Computed values

Hf13Re2Te10 (I4) (distant pair) was studied in rVV10, where its DOS within ~0.4 eV of E_F equals 0.493 states/eV per atom.
Within DFT-PBEsol, a Sb substitutional on Si (4-fold site) in ScPt2Si2 (P4/nmm) (1-in-16 replacement) is found to have a DOS within ~0.4 eV of E_F of 0.412 states/eV per atom.
Within OFR2, a Pb substitutional on Al in BaZn3Al4 (P4/mmm) (1-in-16 replacement) is found to have a DOS within ~0.4 eV of E_F of 0.337 states/eV per atom.
A neutral vacant Ni site in CoNi2AgAl4 (P4/mmm) (32-site supercell) was studied in DFT-r2SCAN, where its DOS within ~0.4 eV of E_F equals 0.320 states/eV per atom, its spin polarization ratio near the Fermi energy equals -10.40 %, its net spin magnetisation per cell equals 4.863 μ_B and its maximum local spin moment equals 1.150 μ_B.
Fe substituting for Ir in MnIrCoGe (F-43m) (1 in 8) was studied in DFT-r2SCAN, where its DOS within ~0.4 eV of E_F equals 0.331 states/eV per atom, its spin polarization ratio near the Fermi energy equals 61.30 %, its net spin magnetisation per cell equals 39.3 μ_B and its maximum local spin moment equals 3.477 μ_B.
Within r2SCAN+D3(BJ), a neutral vacant S site (site 3 of 4) in Sn4S4Se3Te (Pm) (24-site supercell) is found to have a DOS within ~0.4 eV of E_F of 0.113 states/eV per atom.
A neutral vacant Si site (next to 1 Ir and 8 Ni) in IrNi3Si2 (Pmc21) (24-site supercell) was studied in DFT-HSE06, where its DOS within ~0.4 eV of E_F equals 0.359 states/eV per atom.
Within DFT-r2SCAN, Zn2CuAg12 (Immm) is found to have a DOS within ~0.4 eV of E_F of 0.267 states/eV per atom and an E_mix (ref. CuAg4 and ZnAg4, both Immm) of -2.634 meV atom⁻¹.
A neutral In-on-Ir antisite (14-fold site) in Ir3RhIn4 (I4/mmm) (32-site supercell) was studied in r2SCAN+SOC, where its DOS within ~0.4 eV of E_F equals 0.490 states/eV per atom.
Within DFT-PBEsol, Cu2SnTe3 (Cm) is found to have a DOS within ~0.4 eV of E_F of 0.238 states/eV per atom.
Cd substituting for Mg in MgRh6SiAs3 (P-6m2) (16.7% Cd) was studied in DFT-PBEsol, where its DOS within ~0.4 eV of E_F equals 0.454 states/eV per atom.
Within DFT-HSE06, a neutral Pt-on-Al antisite (4-fold site) in CaPtPdAl2 (P4/nmm) (30-site supercell) is found to have a DOS within ~0.4 eV of E_F of 0.364 states/eV per atom.
Within DFT-r2SCAN, an Au substitutional on Zn (site 1 of 3) in Hf6CuZn5 (C2/m) (1-in-10 replacement) is found to have a DOS within ~0.4 eV of E_F of 0.613 states/eV per atom.
Co2FeAl (Fm-3m) was studied in r2SCAN+SOC, where its DOS within ~0.4 eV of E_F equals 0.356 states/eV per atom, its maximum local spin moment equals 2.904 μ_B and its maximum magnitude of the site-projected orbital moment equals 0.039 μ_B. As measured, CoFe0.5Al0.5 (Pm-3m) has an ordered moment of 2.68 μB (film, 10 nm, for Fe, 300 K, XMCD sum rules).
A neutral Cu interstitial in Sr2Cu4ZnSi3 (P-4m2) (30-site supercell) was studied in DFT-r2SCAN, where its DOS within ~0.4 eV of E_F equals 0.365 states/eV per atom.
Within DFT-PBEsol, Zn substituting for Ga (site 2 of 3) in Ba2In3Ga4Sn (C222) (1 in 12) is found to have a DOS within ~0.4 eV of E_F of 0.314 states/eV per atom.
Within HSE12s, an In substitutional on Pd (next to 2 Ga, 8 Pd and 2 Zr) in ZrPd6Ga (P4/mmm) (1-in-24 replacement) is found to have a DOS within ~0.4 eV of E_F of 0.158 states/eV per atom.
A neutral W-on-Zr antisite in Zr2WMo3 (R-3m) (24-site supercell) was studied in DFT-PBEsol, where its DOS within ~0.4 eV of E_F equals 0.632 states/eV per atom.
Sb substituting for Fe in Fe2Al3Si (Fd-3m) (1 in 8) was studied in WC (remark: doubtful: the average over energy may be far from the value at the Fermi level itself, and can even change the other way), where its DOS within ~0.4 eV of E_F equals 0.473 states/eV per atom.
IrNiSe4 (C2/m) was studied in r2SCAN+rVV10, where its DOS within ~0.4 eV of E_F equals 0.416 states/eV per atom.
Within DFT-r2SCAN, an Al substitutional on Si in Ba3Ge2Si2 (Immm) (1-in-10 replacement) is found to have a DOS within ~0.4 eV of E_F of 0.491 states/eV per atom.
A neutral vacant Pd site (next to 8 Pd, 2 W and 2 Zn) in WPd6Zn (P4/mmm) (32-site supercell) was studied in DFT-r2SCAN, where its DOS within ~0.4 eV of E_F equals 0.459 states/eV per atom.
Within r2SCAN+rVV10, SrRhGeSi2 (I4mm) is found to have a DOS within ~0.4 eV of E_F of 0.360 states/eV per atom.
A neutral Ru-on-Al antisite (8-fold site) in Ru2CoAl3 (P4/nmm) (24-site supercell) was studied in GAM, where its DOS within ~0.4 eV of E_F equals 0.661 states/eV per atom, its spin polarization ratio near the Fermi energy equals -3.34 % and its maximum local spin moment equals 1.368 μ_B.
Within DFT-r2SCAN, a Ga substitutional on Au in δ-AuSn (6.25% Ga substitution) is found to have a DOS within ~0.4 eV of E_F of 0.357 states/eV per atom.
Within DFT-r2SCAN, W4NiIr5Co6 (Pmm2) (intermediate defect pair) is found to have a DOS within ~0.4 eV of E_F of 0.533 states/eV per atom, a spin polarization ratio near the Fermi energy of 6.99 %, a net spin magnetisation per cell of 12.4 μ_B, a maximum local spin moment of 1.518 μ_B and an E(pair) − E(isolated defects) of -0.099 eV.
Within DFT-r2SCAN, Ca4ZnAl (P4/mmm) is found to have a DOS within ~0.4 eV of E_F of 0.662 states/eV per atom.
Within DFT-HSE06, a neutral vacant Ti site in Ti2NbAl9 (I4/mmm) (48-site supercell) is found to have a DOS within ~0.4 eV of E_F of 0.260 states/eV per atom.
A neutral Ti-on-Zr antisite in ZrTiN2 (I41/amd) (32-site supercell) was studied in HSE03, where its DOS within ~0.4 eV of E_F equals 0.374 states/eV per atom.
A Pb substitutional on Ga (2-fold site) in ScNiGa4 (P21/m) (1-in-16 replacement) was studied in DFT-PBEsol, where its DOS within ~0.4 eV of E_F equals 0.324 states/eV per atom.
Within HISS, a P substitutional on C (site 1 of 2) in ZrTi5C6 (C2/m) (1-in-18 replacement) is found to have a DOS within ~0.4 eV of E_F of 0.097 states/eV per atom.
Within DFT-r2SCAN, Zr2TaNbGe2 (Immm) is found to have a DOS within ~0.4 eV of E_F of 0.484 states/eV per atom.